- ordered NbAs0.125P0.875 [Cmm2, no. 35], at a pressure of 12 GPa: SevenNet-0 (machine-learned potential) (remark: without LO-TO splitting) highest optical phonon frequency at Γ 372 1/cm
- tin sesquioxide [C2/m, no. 12], biaxially strained by +2% in the (001) plane: LMBJ computed band-gap energy 2.1 eV
- MnCo2InGa2 [I4/mmm, no. 139]: PBEsol+DMFT computed band-gap energy 0.0 eV
- Hf3TaP4 [P3m1]: SevenNet-l3i5 (machine-learned potential) E_f -1.2 eV atom⁻¹
- Fe2CoGe [P4/mmm, no. 123]: HSE06 (remark: doubtful) modulus of rigidity (Hill average) 80.29 GPa, modulus of elasticity (Hill average) 203.0 GPa, C11 207.9 GPa, C12 113.0 GPa, C13 105.0 GPa, C33 231.6 GPa
- rhombohedral LAO [R-3c, no. 167]: r²SCAN lowest optical phonon frequency at Γ (imaginary shown as negative) 32.57 1/cm, mean clamped-ion dielectric constant 4.399, polarization-averaged long-wavelength refractive index 2.097, double refraction (ne − no) -0.012; vs measured: electronic permittivity 4.51 (perovskite, single crystal, FTIR reflectivity with factorized TO-LO fit), refractive index 2 (at 1240 nm, spectroscopic ellipsometry)
- Pb3CdSe4 [R-3m, no. 166]: optB88-vdW (remark: doubtful: it includes the strain energy of another functional's geometry) E_f -0.6 eV atom⁻¹
- SrNb2Pt2 [I4/mmm, no. 139]: LDA volume 21 Å³/atom
- Sc2GaAl2N5 [R3m, no. 160]: PET-OMAD-S (machine-learned potential) E_f -1.4 eV atom⁻¹
- GeSb2Se2Te2 [R-3m, no. 166]: r2SCAN+SOC density of states N(E) averaged over approximately EF ± 0.2 eV 0.127 states/eV per atom
- SnHfSi2O8 [Cmm2, no. 35]: HSE06 lowest optical phonon frequency at Γ (imaginary shown as negative) 97.64 1/cm
- CsZnAs [P-6m2, no. 187]: PET-OMat-S+D3(BJ) (machine-learned potential) modulus of rigidity (Hill average) 19.09 GPa, modulus of elasticity (Hill average) 47.71 GPa, C11 80.24 GPa, C12 28.23 GPa, C13 9.65 GPa, C33 46.71 GPa